Electron mass, by material and method

hexagonal CdSe
- calculated, LDA: 0.043 m_e
- calculated, HSE06: 0.111 m_e
- calculated, PBEsol: 0.054 m_e
- calculated, PBE: 0.056 m_e
- calculated, r2SCAN: 0.097 m_e
- experiment: 0.13 m_e (wurtzite, 300 K)

alpha-SnS
- calculated, r²SCAN+rVV10: 0.26 m_e
- calculated, HSE06 with spin-orbit coupling where it matters: 0.25 m_e
- calculated, rVV10: 0.217 m_e
- calculated, LDA: 0.174 m_e
- calculated, r2SCAN: 0.27 m_e
- experiment: 0.45 m_e (density-of-states, approximate)

CdI2-type SnSe2
- calculated, LDA: 0.294 m_e
- calculated, PBE+D3: 0.281 m_e
- calculated, N12-SX: 0.369 m_e
- calculated, TASK: 0.371 m_e
- calculated, r2SCAN: 0.274 m_e
- experiment: 2.9 m_e (trigonal, density-of-states)
- experiment: 0.4 m_e (single crystal, effective mass, n-type, uncertainty 0.2)

γ-InSe (R3m)
- calculated, GLLB-SC: 0.099 m_e
- calculated, PBE+D3(BJ): 0.064 m_e
- calculated, SCAN+rVV10: 0.113 m_e
- calculated, HSE06+D3: 0.132 m_e
- calculated, r²SCAN+rVV10: 0.12 m_e
- experiment: 0.081 m_e (layered, along c, cyclotron resonance)
- experiment: 0.141 m_e (in the basal plane)
- experiment: 0.08 m_e (gamma-rhombohedral, along c, quoted measured value from earlier work)

ZnTe (F-43m)
- calculated, r2SCAN: 0.114 m_e
- calculated, PBE: 0.08 m_e
- calculated, PBEsol: 0.085 m_e
- calculated, LAK: 0.114 m_e
- calculated, HSE06: 0.114 m_e
- experiment: 0.13 m_e
- experiment: 0.12 m_e (average weighted mass)
- experiment: 0.122 m_e (cubic)
- experiment: 0.116 m_e (magneto-optical)

normal spinel Zn2SnO4 (Fd-3m)
- calculated, PBE: 0.164 m_e
- experiment: 0.23 m_e

orthorhombic ZnSb (Pbca)
- calculated, r2SCAN: 0.16 m_e
- calculated, r²SCAN+rVV10: 0.072 m_e
- experiment: 0.15 m_e (density-of-states)

cadmoindite (CdIn2S4)
- calculated, mBJ: 0.211 m_e
- calculated, PBE: 0.107 m_e
- calculated, HSE06 with spin-orbit coupling where it matters, over all directions: 0.15 m_e
- calculated, r2SCAN: 0.14 m_e
- calculated, PBEsol: 0.111 m_e
- experiment: 0.18 m_e
- experiment: 0.19 m_e (single crystal, density-of-states mass from Seebeck and Hall measurements)
- experiment: 0.3 m_e (density-of-states, Seebeck effect)

B2 TlBr
- calculated, PBEsol: 0.174 m_e
- calculated, HSE06: 0.219 m_e
- calculated, LDA: 0.152 m_e
- calculated, PBE: 0.184 m_e
- calculated, r2SCAN: 0.22 m_e
- experiment: 0.52 m_e (polaron mass, cyclotron resonance)
- experiment: 0.525 m_e (CsCl structure, polaron mass, R point)
- experiment: 0.5 m_e (cubic, polaron)

rutile SnO2
- calculated, optB88-vdW: 0.149 m_e
- calculated, r2SCAN: 0.216 m_e
- calculated, PBE: 0.165 m_e
- calculated, LDA: 0.183 m_e
- calculated, PBEsol: 0.177 m_e
- experiment: 0.3 m_e (density-of-states)
- experiment: 0.24 m_e (rutile)

zinc-blende AlAs (F-43m)
- calculated, PBEsol: 0.309 m_e
- calculated, PBE: 0.324 m_e
- calculated, mBJ: 0.359 m_e
- calculated, RPBE+D3(BJ): 0.432 m_e
- calculated, LDA: 0.312 m_e
- experiment: 0.71 m_e (low temperature)
- experiment: 0.34 m_e (300 K, density-of-states, per valley)
- experiment: 0.35 m_e (zincblende, 300 K)

zinc-blende HgS
- calculated, HSE06 with spin–orbit coupling: 0.053 m_e
- experiment: 0.045 m_e (sphalerite)
- experiment: 0.05 m_e (zinc blende)